bismuth selenobromide (BiSeBr) (P21/m, monoclinic) by HSE06+D3 -> density ρ 6.226 g/cm^3, nearest-neighbor distance averaged over all atoms 2.875 Å, unit-cell edge length a 6.439 Å, b-axis lattice constant 4.150 Å, unit-cell parameter c 7.344 Å, conventional unit cell angle β 90.85 degrees [experiment: BiSeBr (Pnma): density 6.94 g/cm³ (298 K, X-ray)]
Cs1 Er1 S2 (R-3m, rhombohedral) by PBEsol -> density ρ 5.459 g/cm^3, nearest-neighbor distance averaged over all atoms 2.901 Å, unit-cell edge length a 4.038 Å, unit-cell parameter c 23.55 Å, mean bond length between the Er site and its 6 nearest neighbours 2.726 Å [experiment: a = 4.039, c = 24.017 Å]
Ag1 La1 O3 (Pm-3m, cubic) by r2SCAN -> density ρ 7.313 g/cm^3, nearest-neighbor distance averaged over all atoms 2.198 Å, unit-cell edge length a 4.060 Å, mean bond length between the Ag site and its 6 nearest neighbours 2.030 Å
Co1 Eu1 P2 Rh4 (Immm, orthorhombic) by PBEsol -> density ρ 9.791 g/cm^3, nearest-neighbor distance averaged over all atoms 2.339 Å, unit-cell edge length a 3.773 Å, b-axis lattice constant 6.730 Å, unit-cell parameter c 9.144 Å, mean bond length between the Eu site and its 24 nearest neighbours 3.381 Å
C4 S1 Zr8 (P-4m2, tetragonal) by r2SCAN -> density ρ 6.090 g/cm^3, nearest-neighbor distance averaged over all atoms 2.275 Å, unit-cell edge length a 4.773 Å, unit-cell parameter c 9.693 Å, mean bond length between the S site and its 6 nearest neighbours 2.465 Å
As7 Bi1 O12 (P1, triclinic) by rev-vdW-DF2 -> density ρ 5.075 g/cm^3, nearest-neighbor distance averaged over all atoms 1.840 Å, unit-cell edge length a 5.468 Å, b-axis lattice constant 6.867 Å, unit-cell parameter c 8.064 Å, average distance from the As site to the atoms in its nearest-neighbour shell 2.080 Å
Cd1 Pb1 Sn2 Te4 (Pmm2, orthorhombic) by r2SCAN -> density ρ 6.938 g/cm^3, nearest-neighbor distance averaged over all atoms 3.120 Å, unit-cell edge length a 4.486 Å, b-axis lattice constant 6.366 Å, unit-cell parameter c 8.947 Å, mean bond length between the Cd site and its 2 nearest neighbours 3.048 Å
MgHg2ZnTe4 (R3m) by PBEsol -> density ρ 6.370 g/cm^3, nearest-neighbor distance averaged over all atoms 2.742 Å, unit-cell edge length a 4.519 Å, unit-cell parameter c 88.55 Å, mean bond length between the Hg site and its 4 nearest neighbours 2.801 Å
Co1 Ga3 Ge2 Sc3 (P-62m, hexagonal) by r2SCAN -> density ρ 6.073 g/cm^3, nearest-neighbor distance averaged over all atoms 2.571 Å, unit-cell edge length a 6.630 Å, unit-cell parameter c 3.937 Å, mean bond length between the Co site and its 9 nearest neighbours 2.550 Å
Co1 Nb1 V4 (F-43m, cubic) by PBEsol -> density ρ 7.222 g/cm^3, nearest-neighbor distance averaged over all atoms 2.567 Å, unit-cell edge length a 6.890 Å, mean bond length between the V site and its 6 nearest neighbours 2.436 Å
Nb3 S2 Se4 Te2 W1 (Pm, monoclinic) by r²SCAN+rVV10 -> density ρ 6.703 g/cm^3, nearest-neighbor distance averaged over all atoms 2.561 Å, unit-cell edge length a 5.955 Å, b-axis lattice constant 3.434 Å, unit-cell parameter c 13.30 Å, conventional unit cell angle β 90.55 degrees
Mn1 N2 Pd1 (I-42d, tetragonal) by r2SCAN -> density ρ 7.086 g/cm^3, nearest-neighbor distance averaged over all atoms 1.861 Å, unit-cell edge length a 4.578 Å, unit-cell parameter c 8.468 Å, mean bond length between the Pd site and its 4 nearest neighbours 2.126 Å
Ba1 O8 Pb1 Sc4 (Pm, monoclinic) by r2SCAN -> density ρ 4.221 g/cm^3, nearest-neighbor distance averaged over all atoms 2.047 Å, unit-cell edge length a 5.687 Å, b-axis lattice constant 9.042 Å, unit-cell parameter c 5.720 Å, conventional unit cell angle β 119.2 degrees
Co2 Nb1 Si4 Ta1 (P-4m2, tetragonal) by r2SCAN -> density ρ 7.935 g/cm^3, nearest-neighbor distance averaged over all atoms 2.535 Å, unit-cell edge length a 3.582 Å, unit-cell parameter c 8.222 Å, mean bond length between the Si site and its 12 nearest neighbours 2.663 Å
CaBeP2Te3Se3 (P1) by HSE06+D3 -> density ρ 4.173 g/cm^3, nearest-neighbor distance averaged over all atoms 2.369 Å, unit-cell edge length a 6.185 Å, b-axis lattice constant 7.362 Å, unit-cell parameter c 7.388 Å, mean bond length between the Be site and its 6 nearest neighbours 2.642 Å
As1 La3 S3 (P21/m, monoclinic) by PBEsol -> density ρ 4.987 g/cm^3, nearest-neighbor distance averaged over all atoms 2.821 Å, unit-cell edge length a 8.047 Å, b-axis lattice constant 4.301 Å, unit-cell parameter c 11.51 Å, conventional unit cell angle β 100.8 degrees
Co1 In1 S2 (P63/mmc, hexagonal) by r2SCAN -> density ρ 5.348 g/cm^3, nearest-neighbor distance averaged over all atoms 2.351 Å, unit-cell edge length a 3.339 Å, unit-cell parameter c 15.30 Å, mean bond length between the In site and its 2 nearest neighbours 2.684 Å
Cu1 Ge2 La1 Zn1 (I-4m2, tetragonal) by r2SCAN -> density ρ 7.293 g/cm^3, nearest-neighbor distance averaged over all atoms 2.662 Å, unit-cell edge length a 4.263 Å, unit-cell parameter c 10.35 Å, mean bond length between the La site and its 16 nearest neighbours 3.310 Å
Cd1 O5 Zn4 (Immm, orthorhombic) by r2SCAN -> density ρ 7.171 g/cm^3, nearest-neighbor distance averaged over all atoms 2.118 Å, unit-cell edge length a 3.065 Å, b-axis lattice constant 4.435 Å, unit-cell parameter c 15.47 Å, mean bond length between the Cd site and its 6 nearest neighbours 2.287 Å
Cu1 Mn1 Si4 Y2 (Amm2, orthorhombic) by PBEsol -> density ρ 5.134 g/cm^3, nearest-neighbor distance averaged over all atoms 2.457 Å, unit-cell edge length a 3.882 Å, b-axis lattice constant 4.018 Å, unit-cell parameter c 16.95 Å, average distance from the Y site to the atoms in its nearest-neighbour shell 3.097 Å
In5Ga3Sb4As4 (R3m) by r2SCAN -> density ρ 5.507 g/cm^3, nearest-neighbor distance averaged over all atoms 2.629 Å, unit-cell edge length a 4.369 Å, unit-cell parameter c 85.91 Å, mean bond length between the Sb site and its 4 nearest neighbours 2.748 Å
Al3 As3 Ga4 N4 (R3m, rhombohedral) by r2SCAN -> density ρ 4.854 g/cm^3, nearest-neighbor distance averaged over all atoms 2.079 Å, unit-cell edge length a 3.509 Å, unit-cell parameter c 61.65 Å, mean bond length between the N site and its 4 nearest neighbours 2.057 Å
Ag2 In1 Ni2 Pd1 (P3m1, trigonal) by PBEsol -> density ρ 10.45 g/cm^3, nearest-neighbor distance averaged over all atoms 2.630 Å, unit-cell edge length a 4.325 Å, unit-cell parameter c 5.436 Å, mean bond length between the Ag site and its 14 nearest neighbours 2.860 Å
V3ZrS3Se5 (Cm) by r²SCAN+D3(BJ) -> density ρ 4.959 g/cm^3, nearest-neighbor distance averaged over all atoms 2.434 Å, unit-cell edge length a 24.45 Å, b-axis lattice constant 3.437 Å, unit-cell parameter c 6.044 Å, conventional unit cell angle β 104.2 degrees
Nb2CoNi2Si4 (P3m1) by r2SCAN -> density ρ 6.043 g/cm^3, nearest-neighbor distance averaged over all atoms 2.351 Å, unit-cell edge length a 3.747 Å, unit-cell parameter c 10.72 Å, mean bond length between the Nb site and its 7 nearest neighbours 2.638 Å
Mg2TaS3 (P-3m1) by r2SCAN -> density ρ 5.442 g/cm^3, nearest-neighbor distance averaged over all atoms 2.548 Å, unit-cell edge length a 3.477 Å, unit-cell parameter c 9.494 Å, mean bond length between the S site and its 6 nearest neighbours 2.556 Å
Ge1 Hf2 O8 Si1 (I-4, tetragonal) by r2SCAN -> density ρ 8.147 g/cm^3, nearest-neighbor distance averaged over all atoms 1.781 Å, unit-cell edge length a 4.780 Å, unit-cell parameter c 10.45 Å, mean bond length between the Hf site and its 8 nearest neighbours 2.186 Å
C6 Fe1 Ge2 P6 (P-31m, trigonal) by rVV10 -> density ρ 2.534 g/cm^3, nearest-neighbor distance averaged over all atoms 1.783 Å, unit-cell edge length a 7.313 Å, unit-cell parameter c 6.494 Å
Cd2 S3 Sn1 (P-3m1, trigonal) by r2SCAN -> density ρ 5.594 g/cm^3, nearest-neighbor distance averaged over all atoms 2.771 Å, unit-cell edge length a 3.954 Å, unit-cell parameter c 9.641 Å, mean bond length between the S site and its 6 nearest neighbours 2.793 Å
Ir1 Mo3 Pt1 Ti1 W2 (Pm, monoclinic) by r2SCAN -> density ρ 14.64 g/cm^3, nearest-neighbor distance averaged over all atoms 2.536 Å, unit-cell edge length a 4.986 Å, b-axis lattice constant 4.963 Å, unit-cell parameter c 5.001 Å, conventional unit cell angle β 90.02 degrees
Cs2 Mg1 S4 Sn1 (I-42m, tetragonal) by PBEsol -> density ρ 3.858 g/cm^3, nearest-neighbor distance averaged over all atoms 2.678 Å, unit-cell edge length a 8.251 Å, unit-cell parameter c 6.790 Å, mean bond length between the S site and its 2 nearest neighbours 2.471 Å
CH2P4 (P1, triclinic) by r²SCAN+D3(BJ) -> density ρ 1.712 g/cm^3, nearest-neighbor distance averaged over all atoms 1.549 Å, unit-cell edge length a 4.111 Å, b-axis lattice constant 6.095 Å, unit-cell parameter c 6.120 Å, average distance from the P site to the atoms in its nearest-neighbour shell 1.942 Å